Simulation summary

* monoclinic ordered PbS₀.₄Se₀.₆ (space group C2/m): r2SCAN+rVV10 (remark: doubtful) hole mass (harmonic mean over directions) 0.150 m_e
* titanium trialuminide (TiAl₃), (100)-oriented slab, ~10 Å thick: DFT (PBE) work function 4.3 eV
* rhombohedral germanium(II) selenide (space group R3m): MACE-MPA-0 (machine-learned potential) (remark: doubtful: it includes the strain energy of another functional's geometry) formation energy -0.2 eV/atom [expt.: GeSe (Pnma): formation enthalpy = -50.3 kJ/mol (298.15 K, fluorine combustion calorimetry)]
* alpha-stannous selenide, 2D slab, 2-layer-thick film: HSE06@PBE electron affinity 3.4 eV [expt.: SnSe (orthorhombic (GeS-type, Pnma)): electron affinity = 4.03 eV ((100) face, photoemission plus optical absorption)]